Calculated properties

| Formula | Space group | Case | Functional | Remark | Mean atomic volume [Å³ per atom] | observed |
|---|---|---|---|---|---|---|
| NaLiSe2 | P3m1 | - | PET-OMAD-S+D3(BJ) (machine-learned potential) | - | 20.5 | - |
| FeSi-type CoSi | - | - | GFN1-xTB (tight binding) | - | 11.5 | - |
| Pd2NCl | P-4m2 | - | PET-OMat-S (machine-learned potential) | - | 15.8 | - |
| ordered Cd0.5Zn0.5F2 | Cmmm, #65 | - | PBEsol+D3 | - | 13.2 | - |
| stannite Cu2HgGeS4 | I-42m | - | GGA-PBEsol | - | 19.5 | volume 19.84 Å³/atom (diffraction) |
| ScCu2GaO4 | P-3m1 | +1.6% uniaxial strain along [0001] | GGA-PBEsol | - | 11.8 | - |
| As1 In3 P2 | P3m1, #156 | - | GGA-PBE | - | 27.5 | - |
| cubic ZnSe | - | - | MACE-MPA-0 (machine-learned potential) | - | 23.7 | volume 22.55 Å³/atom (diffraction) |
| Ga1 O6 Pb2 Sb1 | P4/mmm, #123 | - | optB88-vdW | - | 12.9 | - |
| Mn2 Re1 Si1 | Fm-3m, #225 | - | PET-OMat-S (machine-learned potential) | - | 11.9 | - |
| C2 Cd3 Ga2 Ge3 | P-6m2, #187 | at 3 GPa | r²SCAN | - | 18.4 | - |
| L12 PtNi3 | - | - | GGA-PBEsol | - | 11.7 | - |
| MnO | R-3m | -0.5% biaxial strain in the (0001) plane | GGA-PBEsol | - | 10.4 | unstrained MnO (Fm-3m): volume 10.97 Å³/atom (diffraction) |
| Hg2 Se2 Sn1 Te1 | P3m1, #156 | at 1.5 GPa | GGA-PBE | - | 26.1 | - |
| ordered Sn0.5Si0.5O2 | Cmmm, #65 | - | PBEsol+U | - | 9.9 | - |
| CaMnSi | P4/nmm | +0.75% uniaxial strain along [001] | MACE-MPA-0 (machine-learned potential) | doubtful: it relaxed to a cell whose proportions differ from the given one's by over 8% | 20.8 | unstrained CaMnSi (P4/nmm): volume 20.82 Å³/atom (diffraction) |
| ordered PdTeSe0.5S0.5 | P3m1, #156 | P3m1 order with 38% unlike pairs | DFT-LDA | - | 20.1 | - |
| H1 Si1 | P-3m1, #164 | -3% biaxial strain in the (0001) plane | rev-vdW-DF2 | - | 15.6 | unstrained H1 Si1 (P-3m1): volume 17.15 Å³/atom (diffraction) |
| Co10 Ni1 Pd1 | P3m1, #156 | - | GGA-PBE | - | 11.3 | - |
| Si4 Ti1 W1 Zr2 | Pm, #6 | -2.4% uniaxial strain along [100] | DFT-LDA | - | 15.2 | - |
| NaCl-type RbBr | - | +3% biaxial strain in the (110) plane | DFT-LDA | - | 39.0 | unstrained RbBr (Fm-3m): volume 40.65 Å³/atom (diffraction) |
| As1 Ga3 In4 Sb6 | R3m, #160 | - | GGA-PBE | - | 33.2 | - |
| ordered Hf0.5Ti0.5Mo0.5W0.5O4 | Pmmm, #47 | -1% biaxial strain in the (100) plane | PET-OMat-S (machine-learned potential) | doubtful: it relaxed to a cell whose proportions differ from the given one's by over 8% | 11.9 | - |
| Ba2PbSnO6 | P4/mmm | -1.5% biaxial strain in the (001) plane | GGA-PBE | - | 15.3 | - |
| Ta3SnS6 | P63/mcm | - | MACE-MPA-0 (machine-learned potential) | - | 21.6 | - |
| ordered Sc0.8In0.2N | R-3m, #166 | -3% biaxial strain in the (0001) plane | GGA-PBEsol | - | 10.9 | - |
| As2 Ga3 Sb1 | P3m1, #156 | - | GGA-PBE | - | 25.9 | - |
| Al2 Si2 Sr1 | P-3m1, #164 | -1.5% biaxial strain in the (0001) plane | PET-MAD-S 1.6 (machine-learned potential) | - | 22.3 | - |
| ordered Hf0.5Zr0.5O2 | P21/m, #11 | -1% uniaxial strain along [100] | GGA-PBEsol | - | 10.9 | - |
| Sb1 Se4 V1 | P-6m2, #187 | -1% biaxial strain in the (0001) plane | PBE+D3(BJ) | - | 22.0 | - |
| Ga3AlAs3Sb | Cm | -1.6% uniaxial strain along [001] | GGA-PBEsol | - | 24.0 | - |
| ordered Sn0.5Ge0.5 | F-43m, #216 | - | GGA-PBE | - | 29.9 | - |